strontium trisulfide (SrS₃) (P4̄2₁m) by GW (G0W0@HSE06) -> calculated direct gap E_g,dir 3.374 eV
Y₂Co₄SiGeAs₂ (Amm2) by PBEsol -> E_form -0.80 eV atom⁻¹
Ta₂Co (I4/mcm), (110)-plane biaxial strain: +1% by EAM (force field) -> cell volume per atom 15.9 Å³ per atom; vs lab value: unstrained Ta2Co (I4/mcm): volume 15.49 Å³/atom (diffraction)
ScPtNiCu (Pmmm) by HSE06 (remark: without LO-TO splitting) -> highest optical phonon frequency at Γ 260 1/cm
Ca₂CuSi (Fm3̄m), using the Ca₂AgSi cell parameters by PBEsol -> electronic density of states near the Fermi level (within about 0.2 eV) 0.462 states/eV per atom, average band velocity magnitude at E_F 5.128 10⁵ m/s, Drude plasma energy ħω_p averaged over directions 4.172 eV, orientationally averaged ρλ figure of merit 15.72 10⁻¹⁶ Ω m²
ZrPtSe2Te2 (P3m1), +1.5% uniaxial strain along [11-20], other dimensions held by r2SCAN+D3(BJ) -> electronic density of states near the Fermi level (within about 0.2 eV) 0.167 states/eV per atom, strain-induced change in total energy 2.082 meV/atom, σ (uniaxial, tension positive) 1.757 GPa
MgCd₅S₆ (Cm) by r2SCAN -> static dielectric constant ε_0 8.5
CuTeF₆ (Fm3̄m) by r2SCAN+D3(BJ) -> cell volume per atom 16.7 Å³ per atom
hydrogen bromide phase III (Cmc2₁), at 1 GPa by HSE06+D3 (remark: without LO-TO splitting) -> highest optical phonon frequency at Γ 2391 1/cm
PoGa₂S₄ (I4/m) by PBEsol -> Debye characteristic temperature from elastic data 233.9 K
tetragonal barium titanium oxide (P4mm), (110) biaxial strain, ε_∥ = -2.4%, ε_⊥ = 0 by PBEsol -> strain-induced change in total energy 16.38 meV/atom, direction-averaged in-plane stress σ_ip (positive for tension) -9.307 GPa
SrAgIn (Imm2) by r2SCAN -> total EPC strength λ 0.343, electron mean free path at room temperature 7.951 nm
Cs3SbS3 (R3m) by r2SCAN -> calculated electronic band gap 2.89 eV
RbRhTe₂ (R3̄m) by PET-MAD-S 1.6 (machine-learned potential) -> C44 21.85 GPa, Poisson's ratio (Hill) 0.279, polycrystalline longitudinal sound velocity 3.293 km/s, shear sound speed (polycrystalline) 1.825 km/s, Debye characteristic temperature from elastic data 196.3 K
Ti3W3Au2 (R32) by r2SCAN -> calculated density 14.01 g/cm³, nearest-neighbor distance averaged over all atoms 2.588 Å, unit-cell parameter a 7.098 Å, unit-cell parameter c 8.876 Å, ⟨d⟩ from the W site to its 14 NNs 2.936 Å
K₂AsF₅ (I4mm) by QSGW -> calculated electronic band gap 9.58 eV
RuPt (Pm3̄m) by r2SCAN+rVV10 -> cell volume per atom 14.7 Å³ per atom
Mg2Sc2Cu3Zn (P-4m2) by SG4 -> E_form -0.21 eV atom⁻¹
AgCuHgGeSe4 (I-4), -1% biaxial strain in the (100) plane by PBEsol -> cell volume per atom 24.1 Å³ per atom
Sr3GeO5 (P-43m), at 10 GPa by HSE06 -> cell volume per atom 15.2 Å³ per atom
MnFe₂Ni₃ (P4/mmm) by PBEsol -> calculated density 8.411 g/cm³, nearest-neighbor distance averaged over all atoms 2.445 Å, unit-cell parameter a 2.953 Å, unit-cell parameter c 7.758 Å, average distance from the Ni site to its first coordination shell 2.585 Å
Pb₂Sn₂S₃Se (R3̄m), ε_[0001] = -4.5%, uniaxial by r2SCAN -> mean transverse strain ε_trans 1.577 %
Ti₂NbMoN₂ (P4mm) by r2SCAN -> cell volume per atom 12.3 Å³ per atom
CaLaCoCu (Amm2), using the CaLaIrCu cell parameters by vdW-DF3-opt1 -> electronic density of states near the Fermi level (within about 0.2 eV) 0.786 states/eV per atom, average band velocity magnitude at E_F 2.903 10⁵ m/s